First-principles data

HSEsol gives lanthanum orthoferrite (LaFeO3) a mean atomic volume of 11.8 A^3/atom. As measured, LaFeO3 (Pnma) has a volume of 12.11 Å³/atom (diffraction).